Simulation summary

formula	symmetry	case	measured	method	remark	result
trigonal Ga2In4P5As	P3m1, No. 156	-	-	GFN1-xTB (tight binding)	-	elastic constant C44 24.65 GPa; Poisson's ratio (Hill average) 0.320; Vickers hardness (empirical estimate) 4.126 GPa; longitudinal speed of sound in a polycrystal 4.745 km/s; transverse speed of sound in a polycrystal 2.441 km/s; elastic Debye temperature 278.3 K
Nb3Ni4	I4/mmm	-0.75% biaxial strain in the (110) plane	-	r²SCAN	-	volume 13.7 Å³ per atom
ZnAl2O4 spinel	Fd-3m	-	density = 4.62 g/cm³ (gahnite, 298 K), a = 8.086 Å (spinel, X-ray diffraction)	GGA-PBEsol	-	density 4.587 g/cm³; mean distance to the nearest neighbour 1.922 Å; lattice constant a 8.098 Å; mean distance from the Al site to its 6 nearest neighbours 1.917 Å
Mg2Sc6O	Fm-3m	at 3 GPa	-	LDA	-	volume 18.7 Å³ per atom
tetragonal NiAu7	I4/mmm, No. 139	-	-	PBEsol+DMFT	-	largest lasting moment of a d shell in the paramagnet 0.520 μB; largest instantaneous moment of a d shell 0.998 μB; mass enhancement of the quasiparticles 1.899
trigonal Ba3CaSn2O9	P-3m1, No. 164	under biaxial strain of -3% in the (10-10) plane, other dimensions fixed	-	MACE-MPA-0 (machine-learned potential)	-	energy relative to the unstrained cell 22.13 meV/atom; mean in-plane stress, positive in tension -8.046 GPa
tetragonal Co2PdGeSi2	P4/mmm, No. 123	-	-	MACE-MPA-0 (machine-learned potential)	doubtful: it relaxed to a cell whose proportions differ from the given one's by over 8%	lowest optical phonon at the zone centre (negative if imaginary) -70.35 cm⁻¹
hexagonal AgCuIn2	P-6m2, No. 187	-	-	GGA-PBEsol	without LO-TO splitting	highest zone-center phonon frequency 185 cm⁻¹
tetragonal SnZn4Se5	I-4m2, No. 119	-	-	GGA-PBEsol	-	mean electron effective mass 0.39 electron masses
tetragonal Ti8Co	I4/mmm, No. 139	P = 12 GPa	-	SOGGA11	-	density of states within about 0.2 eV of the Fermi level 1.714 states/eV per atom
monoclinic C10H8I2N2Pt	C2/c, No. 15	P = 1.5 GPa	C10H8I2N2Pt (C2/c) at ambient pressure: volume = 13.24 Å³/atom (295 K, diffraction)	r2SCAN+D3(BJ)-ATM	-	volume 11.8 Å³ per atom
hexagonal LiICl2	P63/mmc, No. 194	P = 0.5 GPa	-	N12-SX	-	mean electron effective mass 0.55 electron masses